Calculated properties

| Compound | Symmetry | Case | Functional | Remark | Result | measured |
|---|---|---|---|---|---|---|
| LaMnRuSi2 | I-4m2 | +1.5% uniaxial strain along [100] | SevenNet-l3i5 (machine-learned potential) | - | volume 18 Å³ per atom | - |
| Ge2SSe | - | sheet, -2.4% biaxial strain in its plane | revTPSS | doubtful | mean electron mass 0.22 electron masses | - |
| ordered Mo0.5W0.5S2 | P-6m2 | biaxial ε∥ = +0.5%, (0001) plane | PET-OMat-S+D3(BJ) (machine-learned potential) | - | lowest optical phonon at the zone centre (negative if imaginary) 25.73 cm⁻¹ | - |
| rock-salt lithium chloride | - | biaxial ε∥ = +3%, (110) plane | PBE | doubtful | hole mass (harmonic mean over directions) 1.161 m_e | - |
| Cu3 Ni2 | C2/m | biaxial ε∥ = -4.5%, (001) plane | PBEsol | - | volume 10 Å³ per atom | - |
| ScGaAl2O6 | R3 | - | PBE | without LO-TO splitting | top optical phonon 668 cm⁻¹ | - |
| niobium | - | - | PBE | - | volume 18 Å³ per atom | volume 18.07 Å³/atom (diffraction) |
| Al2 Ga1 P3 | Imm2 | - | r2SCAN | - | hole mass (harmonic mean over directions) 0.319 m_e | - |
| Fe2 Mn1 | P-3m1 | biaxial ε∥ = -4.5%, (0001) plane | LDA | - | strain normal to the (0001) plane 2.532 % | - |
| Fe1 Mn1 Ni2 | Imm2 | - | PBEsol | - | energy of formation 0.0 eV per atom | - |
| Au1 Co1 Cu2 Sn4 | P2/m | - | SCAN | doubtful: it includes the strain energy of another functional's geometry | energy of formation -0.1 eV per atom | - |
| α-lithium nitride | - | - | PBEsol | - | lowest optical phonon at the zone centre (negative if imaginary) -96.71 cm⁻¹ | - |
| silver chromium disulfide | R3m | spin-unpolarized | AM05 | - | computed band gap 0.0 eV | - |
| La2 N2 S2 Zr1 | P-6m2 | - | MACE-MPA-0 (machine-learned potential) | - | lowest optical phonon at the zone centre (negative if imaginary) 12.15 cm⁻¹ | - |
| rock-salt InN | Fm-3m | -0.75% biaxial strain in the (001) plane | PBE | - | energy relative to the unstrained cell 1.273 meV/atom; mean in-plane stress, positive in tension -2.073 GPa | - |
| zirconium ditelluride | - | isolated sheet | AM05 | - | density of states within about 0.2 eV of the Fermi level 0.331 states/eV per atom | - |
| As2 Ga1 In2 Sb1 | P3m1 | - | r2SCAN | - | shear modulus (Hill average) 28.99 GPa; Young's modulus (Hill average) 73.92 GPa; elastic constant C11 96.70 GPa; elastic constant C12 36.09 GPa; elastic constant C13 29.26 GPa; elastic constant C33 109.8 GPa | - |
| iron distannide | P4/mmm | - | PBEsol | - | density of states within about 0.2 eV of the Fermi level 0.770 states/eV per atom; mean Fermi velocity 2.685 10⁵ m/s; spin polarisation near the Fermi level -50.07 %; largest spin moment on one atom 1.727 μB | FeSn2 (tetragonal, I4/mcm): ordered moment 1.6 μB (for Fe, neutron diffraction) |
| Bi2 Te1 | P4/nmm | - | PBE+D3(BJ) | - | volume 30 Å³ per atom | - |
| Eu3Co4Si4 | Immm | - | PBE+U | - | net moment 1.9 μB per atom | - |
| Rh | Fm-3m | - | r2SCAN | - | density of states at the Fermi level 1.206 states/eV per atom; mean Fermi velocity 6.496 10⁵ m/s; shear modulus (Hill average) 164.1 GPa; Young's modulus (Hill average) 412.5 GPa; elastic constant C11 447.5 GPa; elastic constant C12 200.5 GPa | shear modulus 150 GPa (298 K), Young's modulus 370 GPa, C11 413 GPa (fcc, 300 K), C12 194 GPa (fcc, 300 K) |
| C1 Ge4 | C2/m | - | PBEsol | - | density 5.567 g/cm³; mean distance to the nearest neighbour 2.106 Å; lattice constant a 12.37 Å; lattice constant b 3.693 Å; lattice constant c 9.055 Å; β of the conventional cell 119.2 ° | - |
| Ga2 In1 N3 | P-3m1 | - | PBE | - | density 7.560 g/cm³; mean distance to the nearest neighbour 2.187 Å; lattice constant a 3.126 Å; lattice constant c 7.692 Å; mean distance from the Ga site to its 6 nearest neighbours 2.169 Å | - |
| ordered Sc0.6In0.4N | I4/mmm | - | revPBE | - | mean electron mass 0.31 electron masses | - |
| ordered Li0.5Na0.5O | P4/mmm | - | PBEsol | doubtful: the cell is unstable against strain in DFT | elastic constant C11 63.47 GPa; elastic constant C12 90.90 GPa; elastic constant C13 22.48 GPa; elastic constant C33 132.9 GPa; elastic constant C44 -17.70 GPa | - |
| Au4 Li12 O11 S1 | Amm2 | +0.75% [010] uniaxial strain | PBE0@PBE | - | computed smallest direct gap 3.695 eV | - |
| Cd6 S3 Se1 Te2 | P3m1 | biaxial ε∥ = +3%, (0001) plane | PBE | - | volume 31 Å³ per atom | - |
| ordered InP0.5As0.5 | R3m | - | PBE | - | volume 28 Å³ per atom | - |
| O9 Pb3 Sn1 Ti2 | P4/mmm | - | PBE | - | hole mass (harmonic mean over directions) 0.467 m_e | - |
| ordered W0.5Mo0.5C | Pmm2 | -1.6% [010] uniaxial strain | SevenNet-0 (machine-learned potential) | - | energy relative to the unstrained cell 2.822 meV/atom; uniaxial stress, positive in tension -5.425 GPa | - |
| Co9 Cu5 | P3m1 | - | PBE | - | volume 11 Å³ per atom | - |
| W3Mo5N8 | P3m1 | at 4 GPa | r2SCAN | - | density of states within about 0.4 eV of the Fermi level 0.346 states/eV per atom | - |